Calculated properties

CaSb₂S₄ in No. 166; r²SCAN+rVV10; E_hull (compound itself excluded from the hull) 87 meV per atom
MoAlB₄ in No. 191; r2SCAN; V/N 8.6 Å3/atom
NaCdAs in No. 62; HSE06; computed min. direct gap 0.19 eV; mass per unit volume 5.09 g/cm3
WOCl4 in P4; r²SCAN+D4; net magnetization 0.00 μ_B/atom
BaOs₄As₁₂ in No. 204; a learned potential, at 300 K with vibrations, on a structure that the potential relaxed and DFT didn't; vibrationally corrected equilibrium volume at 300 K (machine learning interatomic potential) 18.64 Å3/atom
Y₂Th₅O₁₃ in No. 160; r2SCAN; r2SCAN Boltzmann-transport lattice thermal conductivity κ_l along the best-conducting direction at 300 K 4.56 W m⁻¹ K⁻¹; r2SCAN BTE mean free path Λ_50 at 50% thermal conductivity accumulation at 300 K 8.7 nm; κ_L (avg., isotopically pure, 300 K, r2SCAN-BTE) 3.76 W m⁻¹ K⁻¹; four-phonon contribution to the total scattering rate of heat-carrying phonons at 300 K (BTE, r2SCAN) 13 %
BaYbCdSb2 in Cmc21; r²SCAN+rVV10; net magnetization 0.00 μ_B/atom
ThN₆ in No. 176; r2SCAN; net magnetization 0.00 μ_B/atom
InCrO₃ in No. 161; r²SCAN+U; mass per unit volume 6.48 g/cm3
Zr₂AlC MAX phase; PBE; V/N 17.4 Å3/atom
Tl₂ZrTeO₆ in No. 225; r2SCAN; mass per unit volume 8.84 g/cm3; E_coh per atom 4.65 eV atom⁻¹
CsCrTe₂ in No. 166; HSE06; computed energy band gap 1.05 eV
CaMgIn₆ in No. 123; r2SCAN; solar absorptance of a flat surface 15 %; −ε′/ε″ (633 nm) 1.96; reflectivity at 633 nm 86 %; daylight transmittance at a film thickness of 10 nm 19 %; reflectance difference between polarizations at 633 nm 1 points
Na₆Mg₂Bi₃Sb₄ in No. 129; r2SCAN; net magnetization 0.00 μ_B/atom
KDyTi₂O₆ in No. 26; r2SCAN; maximum thickness-mode coupling k_t² for longitudinal bulk acoustic waves 25.1 %; largest d_33 over all crystal orientations 34.7 pC/N; maximum longitudinal piezoelectric stress coefficient 4.96 C/m2; max. clamped-film piezoelectric constant e31,f 3.42 C/m2; highest longitudinal piezoelectric g constant 64.7 mV m/N; maximum piezoelectric energy-harvesting FOM (e31,f)²/(ε_0ε_r) 21.0 GPa
Ca₃UN₄ in No. 65; r²SCAN+rVV10; V/N 14.7 Å3/atom
Y3Sc6Tl2PbC3 in P4/mmm; isotropic Eliashberg theory in PBEsol; superconducting transition temperature from isotropic Eliashberg theory 0.0 K
ZrCl₃ in No. 189; r²SCAN+D4 (remark: without LO-TO splitting); highest-frequency Γ mode without LO–TO splitting 327 cm^-1
Zr₂CN in No. 166; isotropic Eliashberg theory in r²SCAN; superconducting transition temperature from isotropic Eliashberg theory 2.6 K
LiHF2 in R-3m; HSE06; computed energy band gap 10.47 eV
Sr2RhPtH6 in Fm-3m; PBEsol; mass per unit volume 7.43 g/cm3; DOS(E_F) 0.14 per eV per atom
YCuGe in No. 194; r2SCAN; V/N 19.1 Å3/atom
Li3AuO2 in Fmmm; HSE06; computed min. direct gap 3.30 eV
BiAlBr₆ in No. 146, temperature: 300, bands: hse06, carriers: holes, doping: 19; r²SCAN's bands fitted to HSE06's (with spin-orbit coupling); E_g of the adopted band structure in HSE06 with spin-orbit interaction 2.98 eV
ordered Na₀.₂₅Li₀.₇₅I in No. 29; r²SCAN, for one domain at 0 K; magnitude of the longitudinal piezoelectric coefficient d_33 along c 38.6 pC/N
Cs₂Au in No. 63; r²SCAN, from the optical spectrum; intraband plasma energy ħω_p 1.65 eV
CdZn(SeCN)₄ in No. 82; a fit to the RPA's screening (on r²SCAN's bands); range-separation parameter 1.19 Å⁻¹
Cs₂HgI₄ in No. 11; r²SCAN+rVV10; V/N 47.2 Å3/atom; vs expt.: Cs2HgI4 (P21): volume 50.80 Å³/atom (diffraction)
ScCu₄Ga in No. 65; r2SCAN; maximum zone-center phonon frequency without the nonanalytic correction 316 cm^-1; frequency of the lowest-lying optical mode 66 cm^-1; vibrational frequency of scandium moving in phase with its own copies 159 cm^-1
Li₃AgS₂ in No. 72; HSE06; computed min. direct gap 3.13 eV
BiSbCl2 in C2/m; r²SCAN+D4; mass per unit volume 5.33 g/cm3; E_hull (compound itself excluded from the hull) 39 meV per atom
SrAg₂GeS₄ in No. 23; r²SCAN+rVV10; electron effective mass for density of states calculations 0.28 m0; m*_e along the lightest axis 0.19 m0; largest principal value of the conduction-band effective mass tensor 0.44 m0; energy separation to the next conduction band at the CBM 1.56 eV; hole DOS mass 0.48 m0; smallest principal effective mass of holes 0.32 m0